Task: estimate the r2SCAN result for Ni6SiSb (P4/mmm, tetragonal).
Answer: r2SCAN electron-phonon resistivity at 300 K in the lowest-resistivity direction 20.21 μΩ·cm

Task: estimate the a calculation of effective masses (r2SCAN on HSE06's structure, without spin-orbit coupling) result for Rb2HgO2 (I4/mmm, tetragonal).
Answer: m_h* along the lightest direction 3.05 m_e, effective hole mass m_h* along the direction of largest mass 8.30 m_e, energy separation to the next band at the valence band maximum 0.00 eV, smallest vertical gap to the next band up among states near the conduction band edge 1.66 eV and minimum splitting between the top two valence bands near the VBM 0.00 eV

When CsSnCl3 (Pm-3m) is measured, the band gap is 2.83 eV (cubic perovskite, powder, 300 K, UV-visible diffuse reflectance).
Task: estimate the G0W0 from r2SCAN result for cubic cesium tin chloride (Pm-3m, cubic) (start: r²SCAN).
Answer: G0W0-corrected r2SCAN minimum direct band gap 1.87 eV and minimum direct gap minus fundamental gap from G0W0 on top of r2SCAN 0.00 eV

Q: What does r2SCAN, from the optical spectrum give for Li2Mg2Ga5Al (R3m, rhombohedral)?
A: The ω_p,intra is 4.45 eV.

Task: estimate the PBEsol result for YCuSi (P-6m2, hexagonal).
Answer: ρ_el-ph (T = 300 K, lowest-resistivity direction) 22.90 μΩ·cm, ratio of the largest to the smallest principal resistivity 1.58, phonon-limited electrical resistivity at 77 K from the Ziman formula 4.89 μΩ·cm, phonon-limited temperature coefficient of resistivity α (300 K) 0.36 % per K, electron momentum relaxation time at 300 K (Drude model) 6.9 fs and PBEsol plasma energy 4.83 eV

As measured, BaCl2 (Pnma) has a density of 3.9 g/cm³ (given as relative density) and a cohesive energy of 304.6 kcal/mol.
Q: What does r2SCAN+rVV10 give for PbCl2-type barium chloride?
A: The ρ_calc is 3.99 g/cm3, the decomposition energy (negative if stable) is -2892 meV per atom and the E_coh is 4.65 eV/atom.

Q: What does r2SCAN, from the optical spectrum give for Nb3Si2 (P4/mbm)?
A: The ω_p,intra is 4.07 eV.

Q: What does HSE06 give for SrCaNCl (R3m, rhombohedral)?
A: The computed smallest direct band-gap energy E_g,dir is 3.18 eV.